Simulation summary

| Formula | Symmetry | Case | measured | Method | Remark | Formation enthalpy [eV/atom] |
|---|---|---|---|---|---|---|
| Ga2ScAlP4 | I212121 | - | - | PET-MAD-S 1.6 (machine-learned potential) | - | -0.69 |
| Janus SnSSe | - | - | - | PET-OMAD-S+D3(BJ) (machine-learned potential) | - | -0.47 |
| Li₃NbS₄ | P4̄3m, #215 | - | - | PBEsol | - | -1.13 |
| InAgTe₂ | P4̄2₁m, #113 | - | InAgTe2 (I-42d): formation enthalpy -115.1 kJ/mol (powder, 298 K, solid-state EMF at 420-489 K) | PBE | - | -0.14 |
| Hf₂Zr₂CN₃ | R3m, #160 | - | - | r2SCAN | doubtful: it includes the strain energy of another functional's geometry | -1.74 |
| ordered Ta₀.₂₅Nb₀.₇₅S₂ | - | atomically thin sheet | - | PBEsol | - | -1.12 |
| AlIn₃Ga₂As₆ | P1, #1 | - | - | PET-OMat-S+D3(BJ) (machine-learned potential) | - | -0.24 |
| In₆Ga₂Se₅S₃ | P3m1, #156 | - | - | LDA | doubtful: it includes the strain energy of another functional's geometry | -0.56 |
| Ga4LuIn3O12 | R3 | - | - | PBEsol | - | -1.91 |
| Ge₃As₄ | P4̄3m, #215 | - | - | PBE | - | 0.00 |
| ordered PdGe₀.₅Si₀.₅ | Pmn2₁, #31 | - | - | PBEsol | - | -0.56 |
| LaBiO2I2 | P4mm | sheet, 1 layer | - | r2SCAN+rVV10 | - | -2.17 |
| ordered Sb₂Se₁.₅Te₁.₅ | Pm, #6 | - | - | PBE+D3(BJ) | - | -0.18 |
| zinc-blende GaP | F-43m | - | formation enthalpy -24.4 kcal/mol (sphalerite, 298 K, dissociation pressure) | PET-OMAD-S (machine-learned potential) | - | -0.40 |
| B1 LiCl | - | - | formation enthalpy -409 kJ/mol (298 K, thermochemical tables) | optB88-vdW | - | -2.15 |
| MgMn₆SnGe₅ | P6̄m2, #187 | - | - | LDA | doubtful: it includes the strain energy of another functional's geometry | -0.04 |